In experiments on In0.75Al0.25P (alloy, P63mc), the band gap is 2.05 eV (nanostructure, 300 K, cathodoluminescence). At the DFT (PBEsol) level, ordered In0.75Al0.25P (space group R3m) (keeping the In3AlAs4 lattice) shows a calculated band gap Eg of 0.40 eV. According to B3LYP, ordered LiBr0.5I0.5 (space group R3m) has a calculated band gap Eg of 5.49 eV. According to DFT (PBEsol), EuAu2Sn (space group Fm-3m) (-2.4% biaxial strain parallel to (110)) has a calculated band gap Eg of 0.00 eV. At the RPBE level, ZnPtO3 (space group Cmcm) (2 GPa) shows a calculated band gap Eg of 1.23 eV. Experiment gives GaAl3N4 (alloy, P63mc) a band gap of 5.2 eV (film, doped, 295 K, photoluminescence). At the GW (G0W0@PBE) level, GaAl3N4 (space group P3m1) (-0.8% uniaxial strain along [0001]) shows a calculated band gap Eg of 4.92 eV. According to PBE0@PBE, a sheet of Bi3AsSe6 (+4.8% uniaxial strain along a shortest lattice vector, other dimensions held) has a calculated band gap Eg of 1.57 eV. Measurements on unstrained BeO (wurtzite, P63mc) find a band gap of 10.6 eV. According to r2SCAN meta-GGA, wurtzite BeO (space group P63mc) (+1.2% biaxial strain in the (0001) plane) has a calculated band gap Eg of 7.93 eV. According to GW (G0W0@LDA), Ga2AlSb3 (space group P3m1) has a calculated band gap Eg of 0.89 eV. In the lab, unstrained PbHfO3 (perovskite, Pbam) shows a band gap of 3.4 eV (optical measurement). According to HSE06 hybrid DFT, lead hafnate (space group R3m) (+2% (0001) biaxial strain, out-of-plane dimension fixed) has a calculated band gap Eg of 4.14 eV. Experimentally, SnSSe (alloy, P-3m1) has a band gap of 1.59 eV (nanostructure, diffuse reflectance). At the HSE06 hybrid DFT level, Janus SnSSe (space group P3m1) shows a calculated band gap Eg of 1.36 eV. According to rVV10, WPtSe4 (space group P2/m) (1.5 GPa) has a calculated band gap Eg of 0.00 eV. According to PBE+D3, ordered Sn0.5Ge0.5Se2 (space group P-3m1) (under +1.5% shear between [0001] and [1-100]) has a calculated band gap Eg of 0.00 eV. When In0.5Ga0.5N (alloy, wurtzite, P63mc) is measured, the band gap is 1.75 eV (film, 295 K, optical absorption). According to WC, ordered In0.5Ga0.5N (space group P3m1) (4 GPa) has a calculated band gap Eg of 0.27 eV. Experimentally, unstrained Sb2Se1.5Te1.5 (alloy) has an optical gap of 0.09 eV (optical properties). According to PBE+D3(BJ), ordered Sb2Se1.5Te1.5 (space group Pmn21) (-1% biaxial strain parallel to (010)) has a calculated band gap Eg of 0.29 eV. According to HSE03, GeSiO4 (space group Cmmm) (-1% biaxial strain in the (001) plane) has a calculated band gap Eg of 4.83 eV. At the HSE06 hybrid DFT level, an ultrathin sheet of ordered Ta0.75Nb0.25Se2 shows a calculated band gap Eg of 0.00 eV. At the DFT (PBEsol) level, GeSi9 (space group R3m) (+1.6% uniaxial strain along [0001]) shows a calculated band gap Eg of 0.37 eV. Experiment gives unstrained ZrO2 (P21/c) a band gap of 5.5 eV. According to DFT-LDA, monoclinic zirconium oxide (ε_[001] = +2%, uniaxial) has a calculated band gap Eg of 3.59 eV. According to r2SCAN+D3(BJ), In2AlN3 (space group Cmc21) has a calculated band gap Eg of 1.09 eV. At the HSE06@PBE level, Mg5ZnO6 (space group P31m) (+3% biaxial strain parallel to (10-10)) shows a calculated band gap Eg of 4.56 eV. Experimentally, unstrained LaAlO3 (perovskite, R-3c) has a band gap of 5.6 eV. According to GW (G0W0@PBE), cubic perovskite lanthanum aluminum oxide (+4.5% biaxial strain parallel to (111)) has a calculated band gap Eg of 4.36 eV. At the DFT (PBE) level, scandium tantalate (space group P-4m2) shows a calculated band gap Eg of 2.51 eV. Experiment gives unstrained CdS (zincblende, F-43m) a band gap of 2.4 eV (300 K, direct). At the HSE06 hybrid DFT level, zinc-blende CdS (space group F-43m) (-2% biaxial strain in the (001) plane) shows a calculated band gap Eg of 2.18 eV. According to DFT (PBEsol), AlB2N3 (space group P63/mmc) has a calculated band gap Eg of 2.36 eV. In experiments on unstrained Mg3As2 (cubic, Ia-3), the band gap is 2.6 eV. According to r2SCAN meta-GGA, Mg3As2 (space group P-3m1) (on the lattice of Mg3Sb2) has a calculated band gap Eg of 0.68 eV. Experimentally, unstrained MgO (phase not stated) has a band gap of 7.8 eV (bulk value, approximate). According to PBE0@PBE, B4 magnesia (ε_[1-100] = -1.6%, uniaxial) has a calculated band gap Eg of 5.87 eV. At the DFT (PBE) level, gadolinium scandate (space group Pnma) (ε_[100] = +3%, uniaxial) shows a calculated band gap Eg of 3.04 eV. According to DFT (PBE), Cs2AuTlI6 (space group P4/mmm) (at 8 GPa) has a calculated band gap Eg of 0.00 eV. At the HSE06 hybrid DFT level, Hf2ZrTiO8 (space group P2) (ε_[001] = +0.8%, uniaxial) shows a calculated band gap Eg of 4.52 eV. At the revPBE level, NiCu2 (space group Fm-3m) shows a calculated band gap Eg of 0.00 eV. According to HSE06@PBE, Hf3SnO8 (space group P4/mmm) has a calculated band gap Eg of 3.09 eV. As measured, B (phase not stated) has a band gap of 1.6 eV. According to SCAN, α-B (space group R-3m) has a calculated band gap Eg of 1.67 eV.